Simulation summary

We ran r2SCAN on LiTiNO (space group Pmmn, #59) and found that its hole conductivity effective mass (directional harmonic mean) is 0.374 m0.
We ran r2SCAN+D3(BJ) on Hf2SnS4Se2 (space group P3m1) (at 2 GPa) and found that its hole conductivity effective mass (directional harmonic mean) is 0.337 m0.
We ran r2SCAN on LiSe (space group Cmce) and found that its hole conductivity effective mass (directional harmonic mean) is 0.746 m0.
When CdSiP2 chalcopyrite ([110] axis strained uniaxially by -2.4%) is calculated with LDA, the hole conductivity effective mass (directional harmonic mean) is 0.267 m0. In experiments on unstrained CdSiP2 (chalcopyrite, I-42d), the hole mass is 0.7 m_e.
When Pb2NbIrO6 (space group Fm-3m) (on the lattice of Ba2NbIrO6) is calculated with HSE06 (remark: doubtful), the hole conductivity effective mass (directional harmonic mean) is 1.698 m0.
We ran rVV10 on C14H8N2Se3 (space group Pca21) (at 2 GPa) (remark: doubtful) and found that its hole conductivity effective mass (directional harmonic mean) is 4.355 m0.
When C6H6BIO2 (space group P-1, #2) (pressurized to 1 GPa) is calculated with r2SCAN, the hole conductivity effective mass (directional harmonic mean) is 2.986 m0.
We ran GFN1-xTB (tight binding) on WSe2 (tungsten selenide) (space group P-6m2, #187) (biaxially strained by +1.5% in the (0001) plane) (remark: doubtful: it relaxed to a cell whose proportions differ from the given one's by over 8%) and found that its hole conductivity effective mass (directional harmonic mean) is 0.783 m0, its elastic strain energy is 5.223 meV per atom and its average in-plane stress (σxx + σyy)/2 (tensile > 0) is 2.800 GPa. When WSe2 (1H monolayer, P63/mmc) is measured, the hole mass is 0.42 m_e (monolayer, doped, scanning SET compressibility).
We ran r2SCAN on ScNbO4 (scandium niobium oxide) (space group Cmmm, #65) (ε = +1.6% along [100], all other strain components zero) and found that its hole conductivity effective mass (directional harmonic mean) is 2.147 m0, its elastic strain energy is 4.172 meV per atom and its uniaxial tensile stress (negative in compression) is 7.458 GPa.
We ran MGGAC on Rb2LiPF6 (space group Fm-3m, #225) (remark: doubtful) and found that its hole conductivity effective mass (directional harmonic mean) is 2.674 m0.
When In2CS (space group I-42d, #122) ([110] axis strained uniaxially by +4.5%) is calculated with r2SCAN, the hole conductivity effective mass (directional harmonic mean) is 0.201 m0, the 50th-percentile optical transition energy is 4.866 eV, the elastic strain energy is 12.14 meV per atom and the uniaxial tensile stress (negative in compression) is 4.129 GPa.
When AuFeClBr3 (space group P1, #1) is calculated with PBEsol, the hole conductivity effective mass (directional harmonic mean) is 1.060 m0 and the maximum spin magnetic moment on a single atom is 3.599 μB.